Computed values

| formula | space group | system | theory | calculated Eg (direct) [eV] | experimental value |
|---|---|---|---|---|---|
| CaMg2Sb2 | P-3m1 | -1.2% uniaxial strain along [1-100] | GLLB-SC | 2.570 | - |
| GeYSbS4 | No. 119 | - | PBE | 0.347 | - |
| ordered Cd0.4Zn0.6Se0.4Te0.6 | No. 160 | - | r²SCAN | 0.655 | - |
| NbTaSe5 | No. 10 | - | PBEsol | 0.358 | - |
| ordered In0.5Al0.5N | No. 156 | +0.75% [1-100] uniaxial strain | GW (G₀W₀@PBE) | 1.797 | In0.5Al0.5N (alloy, wurtzite, P63mc): optical gap = 2.56 eV (film, sputtered on sapphire, degenerate n-type 10^20-10^21 cm-3, Burstein-Moss shifted) |
| neighborite (MgNaF3) | - | (001) in-plane biaxial strain of +2.25% | PBEsol | 6.654 | - |
| alpha-InI3O9 | - | - | PBEsol | 3.273 | - |
| ScSb5O12 | No. 166 | - | PBE | 3.012 | - |
| ordered Mg0.5Zn0.5O | No. 156 | -1% [0001] uniaxial strain | mBJ | 3.368 | Mg0.5Zn0.5O (alloy, P63mc): band gap = 4.5 eV (film) |
| Re3S4Cl | No. 2 | (001) in-plane biaxial strain of -3% | PBE0@PBE | 2.364 | - |
| ordered YGa0.5Al1.5N3 | No. 156 | - | HSE03 | 2.135 | - |
| TiO2 | P3121 | - | PBE0 | 5.928 | TiO2 (anatase, I41/amd): smallest direct gap = 3.5 eV |